| Formula | Space group | Case | Functional | Calculated VBM–CBM gap [eV] | experiment |
|---|---|---|---|---|---|
| ZnSeCl | P21/m, #11 | - | DFT-LDA | 0.00 | - |
| Cr4OS3I4 | Pmm2, #25 | - | DFT-LDA | 0.00 | - |
| MgZnSe2 | P-4m2 | - | HSE06@PBE | 2.65 | - |
| iridium nickel silicide IrNiSi2 | Pmn21, #31 | - | SCAN | 0.00 | - |
| PbFCl | P63/mmc, #194 | +1% uniaxial strain along [0001] | HSE | 4.59 | unstrained PbFCl (P4/nmm): optical gap = 4.59 eV (single crystal, transmission edge) |
| manganese aluminum gallium carbide Mn6AlGaC2 | Fm-3m, #225 | -1.6% uniaxial strain along [111] | GGA-PBE | 0.00 | - |
| calcium zirconium titanium oxide Ca2ZrTiO6 | Pmm2, #25 | - | GGA-PBE | 2.97 | - |
| Pd2Te2SeS | P3m1, #156 | P3m1 order with 38% unlike pairs | PBE+D3(BJ) | 0.00 | - |
| α-quartz GeO2 | - | - | GGA-PBEsol | 3.38 | band gap = 6.6 eV (hexagonal, quartz type) |
| rubidium chromium bromide Rb3CrBr6 | I4/mmm, #139 | at 8 GPa | r²SCAN | 2.14 | - |
| hexagonal GeSb4Te7 | P-3m1, #164 | +1% uniaxial strain along [0001] | rev-vdW-DF2 | 0.16 | GeSb4Te7 (amorphous): optical gap = 0.5 eV (film, optical transmission) |
| MgSiN2 | R3m | +3% biaxial strain in the (0001) plane | HSE06@PBE | 2.46 | unstrained MgSiN2 (Pna21): band gap = 5.6 eV (X-ray emission and absorption) |
| zinc blende MgSe | - | - | GGA-PBE | 2.56 | band gap = 4.05 eV (zinc blende, 300 K) |
| SnSe | - | sheet, on the lattice of GeSe | HSE03 | 1.28 | - |
| copper manganese oxide CuMnO2 | P-1, #2 | at 4.5 GPa | HSE03 | 1.96 | - |
| SiC | Pmm2, #25 | +4.5% biaxial strain in the (100) plane, other dimensions held | GGA-PBEsol | 0.00 | unstrained SiC (α, P63mc): band gap = 3.03 eV (0 K, indirect) |